* orthorhombic WP$_2$ (space group Cmc2$_1$, orthorhombic), +2.4% uniaxial strain along [100], other dimensions held: DFT-LDA (remark: doubtful) strain energy per atom 8.547 meV/atom
* orthorhombic MgSiAs$_2$O$_8$ (space group Amm2, orthorhombic): DFT (PBEsol) atomic volume 11 Å³/atom
* MgIn2Se4 (space group Fd-3m): PBE+D3(BJ) (remark: doubtful) static relative permittivity 14
* tetragonal PbHgS$_2$ (space group P-4m2, tetragonal): DFT (PBE) reciprocal of the direction-averaged inverse hole effective mass 1.047 m₀
* trigonal Se (space group P3$_2$21, trigonal): revPBE+D3 atomic volume 27 Å³/atom; vs expt.: volume = 26.10 Å³/atom (diffraction)
* orthorhombic RuCo$_3$PtSi$_{10}$ (space group Imm2, orthorhombic): MACE-MPA-0 (machine-learned potential) heat of formation -0.4 eV atom⁻¹
* trigonal HgZnS$_2$ (space group P3m1, trigonal), +3% biaxial strain in the (11-20) plane: r2SCAN meta-GGA lattice strain Δd/d$_0$ of the (11-20) planes -2.891 %
* trigonal Mg$_2$ZnO$_3$ (space group P-3m1, trigonal), +1% biaxial strain in the (11-20) plane: SCAN reciprocal of the direction-averaged inverse hole effective mass 1.099 m₀
* TiGeSi (space group Fdd2), at 1.5 GPa: DFT (PBEsol) mean density of states in a window of roughly ±0.2 eV centred on E$_F$ 0.369 states/eV per atom
* monoclinic MnFeB$_8$ (space group P2/m, monoclinic): DFT (PBE) atomic volume 7 Å³/atom
* rhombohedral CdCu$_3$SnSiO$_8$ (space group R3m, rhombohedral), -2% biaxial strain in the (0001) plane: DFT (PBEsol) largest local magnetic moment (spin contribution) 0.598 Bohr magnetons, strain energy per atom 5.060 meV/atom, average in-plane stress (tensile positive) -3.673 GPa
* trigonal GaBNAs (space group P3m1, trigonal): r²SCAN+rVV10 cell parameter a 2.629 angstrom, unit cell dimension c 9.395 angstrom, crystal density 5.003 g cm⁻³, mean distance to the closest neighbouring atom 2.074 angstrom
* hexagonal Fe$_3$Al$_4$Sn$_6$ (space group P6$_3$/mmc, hexagonal): DFT (PBE) cell parameter a 8.186 angstrom, unit cell dimension c 8.410 angstrom
* Bi$_2$SeTe$_2$, free-standing 2D crystal, +2% uniaxial strain in its plane, at right angles to a shortest lattice vector: HSE06@PBE computed lowest direct band-gap energy E$_{dir}$ 1.668 eV
* rhombohedral Cs$_6$OCl$_4$ (space group R-3c, rhombohedral), +1.6% uniaxial strain along [11-20], other dimensions held: DFT (PBEsol) mean distance to the closest neighbouring atom 3.059 angstrom, smallest first-neighbour distance of oxygen 2.815 angstrom, distance from O to its farthest first-shell neighbor 2.825 angstrom
* rhombohedral Cs$_4$BiTaCl$_{12}$ (space group R-3m, rhombohedral), +1% biaxial strain in the (0001) plane: PW91 computed bandgap energy 1.2 eV